beta-Co by DFT (PBEsol) -> cell volume per atom 10 Å³ per atom; vs lab value: volume 11.13 Å³/atom (diffraction)
Ge2Si2C (Imm2) by PET-OMat-S (machine-learned potential) -> cell volume per atom 17 Å³ per atom
Zr3TiO8 (P-43m), pressurized to 5 GPa by PET-OMAD-S (machine-learned potential) -> cell volume per atom 11 Å³ per atom
stannite-type Cu2ZnGeSe4 by DFT (r2SCAN) -> cell volume per atom 22 Å³ per atom; vs lab value: volume 21.73 Å³/atom (diffraction)
Sr2Cu3O5 (Cmmm), under uniaxial strain of +1.6% in the [100] direction by DFT (r2SCAN) -> cell volume per atom 13 Å³ per atom
HfTiRh6In4 (Amm2), +1% (001) biaxial strain by PET-MAD-S 1.6 (machine-learned potential) (remark: doubtful: it relaxed to a cell whose proportions differ from the given one's by over 8%) -> cell volume per atom 17 Å³ per atom
NbMoCr2C2 (Pm) by DFT (r2SCAN) -> cell volume per atom 11 Å³ per atom
Mg2Ga2S5 (P-3m1), +2% (0001) biaxial strain by rev-vdW-DF2 -> cell volume per atom 21 Å³ per atom
Hf2MoC2N (Imm2) by DFT (r2SCAN) -> cell volume per atom 12 Å³ per atom
KCdCrBr6 (P312), -1% (0001) biaxial strain by DFT (PBEsol) -> cell volume per atom 32 Å³ per atom
Pt5LiAg2 (I4/mmm) by DFT (r2SCAN) -> cell volume per atom 15 Å³ per atom
Y3TiN (Pm-3m) by DFT (LDA) (remark: doubtful) -> cell volume per atom 21 Å³ per atom